DFT results

With r²SCAN+rVV10, we obtain for Cs2PdI4 (P4/mmm) an average volume per atom of 49 A^3/atom.
With DFT (r2SCAN), we obtain for NaTeF5 (Cm, monoclinic) an average volume per atom of 15 A^3/atom. When NaTeF5 (Pnma) is measured, the volume is 15.44 Å³/atom (diffraction).
Calculations on β-LiRhO2 with DFT (r2SCAN) yield an average volume per atom of 10 A^3/atom.
Calculations on Pd(IO3)2 (P-1, triclinic) with DFT (r2SCAN) yield an average volume per atom of 16 A^3/atom. Experiment gives Pd(IO3)2 (Pbca) a volume of 14.76 Å³/atom (293 K, diffraction).
With DFT-PBE, we obtain for AcIr3In2 (P6/mmm, hexagonal) an average volume per atom of 21 A^3/atom.
Calculations on CsCo2O4 (I-4) with r²SCAN+U yield an average volume per atom of 20 A^3/atom.
With r²SCAN+rVV10, we obtain for ZrTe (P-6m2, hexagonal) an average volume per atom of 24 A^3/atom. When ZrTe (P-6m2) is measured, the volume is 23.68 Å³/atom (diffraction).
With DFT (r2SCAN), we obtain for Rb2KLaF6 (P21/c, monoclinic) an average volume per atom of 21 A^3/atom.
Calculations on TlPbLaF6 (P-6, hexagonal) with DFT (r2SCAN) yield an average volume per atom of 16 A^3/atom.
Calculations on CaTe (P63/mmc) with DFT (r2SCAN) yield an average volume per atom of 33 A^3/atom. Experimentally, CaTe (Fm-3m) has a volume of 31.93 Å³/atom (diffraction).
With DFT (r2SCAN), we obtain for Pd2ZrAl (R-3m) (no spin) an average volume per atom of 17 A^3/atom.
With DFT (r2SCAN), we obtain for MoAs (P-6m2, hexagonal) an average volume per atom of 16 A^3/atom.